compound, space group, system, experiment, functional, average volume per atom [Å^3/atom]
CdCl2, P42/mnm, -, CdCl2 (R-3m): volume = 24.94 Å³/atom (diffraction), MACE-MPA-0 (machine-learned potential), 26.8
AuAgY2Ba2Se2Te4, Amm2, -, -, SevenNet-0 (machine-learned potential), 30.7
B2 HfCo, Pm-3m, -, volume = 15.84 Å³/atom (diffraction), DFT-PBEsol, 15.1
Sr2SeTe, R3m, -, -, DFT-PBEsol, 44.8
Ni2Mo3, C2/m, -, -, PET-OMat-S (machine-learned potential), 13.7
ZrGe2, Cmcm, -, volume = 17.78 Å³/atom (diffraction), DFT (LDA), 17.6
AlScCu2Se4, I-42m, +0.5% biaxial strain parallel to (001), -, DFT-PBEsol, 22.4
SnHf3Ba4O12, P4/mmm, -, -, DFT-PBEsol, 14.3
ZrTiAg, I4mm, -2% uniaxial strain along [100], -, PET-OMat-S (machine-learned potential), 19.2
TiNbW2N4, Pmm2, -, -, DFT (r2SCAN), 10.2
CMo2, P-3m1, -, -, mBEEF, 12.3
CaBeZn2S4, P3m1, -, -, r2SCAN+D3(BJ), 20.3
InSc2Y3N6, P4/mmm, -, -, DFT (r2SCAN), 13.3
MoTa, Cmmm, -, -, DFT-PBEsol, 16.4
SrSiO3, Pm-3m, at 10 GPa, "SrSiO3 (C2/c) at ambient pressure: volume = 14.92 Å³/atom (293 K, diffraction)", MACE-MPA-0 (machine-learned potential), 9.6
Zr2Ge, I4/mcm, -, -, DFT (LDA), 18.9
AlCu2Sr, C2/m, -, -, MACE-MPA-0 (machine-learned potential), 21.8
TaNb2C3, Immm, -, -, r2SCAN+SOC, 11.2
RbK3Se2, P-4m2, -, -, optPBE-vdW, 39.8
BiHgRbCl6, P312, -, -, MS-PBEl, 36.7
SnGe3O4, P1, +0.75% biaxial strain parallel to (001), -, DFT (LDA), 15.5
SnGeSi6, Cm, -, -, GAM, 22.2
Zr4CN, Cmmm, -1% biaxial strain parallel to (010), -, DFT (r2SCAN), 16.4
YPd, Cmcm, +1.2% uniaxial strain along [010], -, HSE03, 22.6